Computed values

compound; space group; system; method; result; expt.
rhombohedral graphite (carbon); -; -; GFN1-xTB (tight binding); V/N 8.6 Å³ per atom; volume = 8.74 Å³/atom (diffraction)
zinc-blende cuprous bromide; -; uniaxial strain ε = +2% along [111]; hybrid DFT (HSE06); calculated energy band gap 1.64 eV; unstrained CuBr (F-43m): band gap = 3.07 eV (1.6 K)
SnSi₇Ge₈; Cm, monoclinic; +2.4% biaxial strain in (100), no Poisson relaxation; DFT (PBE); "mean nearest-neighbour (NN) spacing 2.460 Å; min. Ge–1NN distance 2.415 Å; maximum distance from Ge to its first-shell neighbors 2.689 Å"; -
AlTa₃C₂; P6₃/mmc, hexagonal; uniaxial strain ε = +1% along [11̄00]; DFT (PBE); average Poisson strain -0.230 %; -